DFT results

Measurements on unstrained HfSi2 (Cmcm) find a band gap of 0 eV (metallic, no gap). We ran HSE06 on C49 HfSi2 (space group Cmcm) (+1% biaxial strain in the (010) plane) and found that its calculated bandgap energy is 0.00 eV. We ran RPA@r²SCAN on Sr2SH2 (space group I4/mmm) and found that its formation energy from the elements is -1.33 eV/atom. We ran ωB97X on IrCoSb$_{2}$Te$_{2}$ (space group No. 4) and found that its calculated bandgap energy is 4.80 eV. When AuLiH$_{2}$ (space group No. 166) is calculated with PET-MAD-S 1.6 (machine-learned potential), the bulk elastic modulus is 37 GPa. When Ir$_{2}$AsPO$_{8}$ (space group No. 44) is calculated with HSE06 (remark: doubtful: it includes the strain energy of another functional's geometry), the energy relative to the composition-weighted average of IrAsO$_{4}$ and IrPO$_{4}$ in their I41md forms is 5.412 meV atom⁻¹. We ran DD-RSH-CAM on Pb$_{2}$O$_{3}$ (space group No. 14) (uniaxial strain ε = +1% along [100]) and found that its calculated bandgap energy is 2.37 eV. Measurements on In (I4/mmm) find a plasma energy of 10.9 eV (unrestricted Drude plus two-Lorentz fit). We ran PBEsol on In (space group No. 63) and found that its electronic density of states near the Fermi level (within about 0.2 eV) is 0.464 states/eV per atom, its direction-averaged Drude plasma frequency is 10.10 eV, its orientationally averaged ρλ figure of merit is 7.353 10⁻¹⁶ Ω m² and its relative energy vs. the I4/mmm polymorph is 7.13 meV atom⁻¹. We ran MACE-MPA-0 (machine-learned potential) on CdMg$_{5}$S$_{2}$Se$_{4}$ (space group No. 1) (remark: without LO-TO splitting) and found that its highest Γ-point phonon frequency is 309 cm⁻¹. We ran r²SCAN on InGa2AlP4 (space group P-42m) (+1% biaxial strain in the (001) plane, other dimensions held) and found that its energy difference ΔE with respect to the unstrained lattice is 2.383 meV atom⁻¹ and its mean biaxial stress (tension positive) is 1.813 GPa. We ran MS0 on Hf$_{4}$CO (space group No. 10) and found that its formation energy from the elements is -1.23 eV/atom. We ran r²SCAN on ordered Mg$_{0.25}$Zn$_{0.75}$O (space group No. 215) and found that its average volume per atom is 11.8 Å3/atom. We ran vdW-DF-C09 on Al3NPAs (space group Imm2) (+1% uniaxial strain along [010], other dimensions held) and found that its energy difference ΔE with respect to the unstrained lattice is 0.973 meV atom⁻¹ and its stress along the uniaxial loading direction (positive for tension) is 1.758 GPa. We ran PBEsol on Ga$_{2}$FeMn (space group No. 123) and found that its average volume per atom is 12.5 Å3/atom. When CaAgRhH6 (space group F-43m) (-0.75% uniaxial strain along [001]) is calculated with LDA, the average volume per atom is 8.8 Å3/atom. When TaSc$_{2}$LiO$_{6}$ (space group No. 14) is calculated with LDA, the calculated bandgap energy is 3.79 eV. Experiment gives PbTe (Fm-3m) a volume of 33.36 Å³/atom (120 K, diffraction). When PbTe (space group No. 194) is calculated with PET-OMAD-S (machine-learned potential), the average volume per atom is 34.0 Å3/atom.